First-principles data

[r2SCAN meta-GGA] Ti₂Nb₃N₅ (C2/m, #12), +2% uniaxial strain along [100]: largest Nb–ligand distance in the first coordination shell = 2.237 Å, average strain perpendicular to the loading direction = -0.620 %
[DFT (PBEsol)] Nb₄CN₂ (I4/mmm, #139), +0.75% biaxial strain in the (001) plane: calculated band gap E_g = 0.0 eV
[HSE06@PBE] zinc blende BP: calculated smallest direct gap = 4.320 eV [experiment: BP (F-43m): smallest direct gap = 4.25 eV (film, photo- and electroreflectance)]
[DFT (PBE)] Mg₅ZnO₆ (P2/m, #10), +1.5% shear strain between [001] and [100]: strain-induced change in total energy = 0.641 meV per atom, tangential stress = 1.403 GPa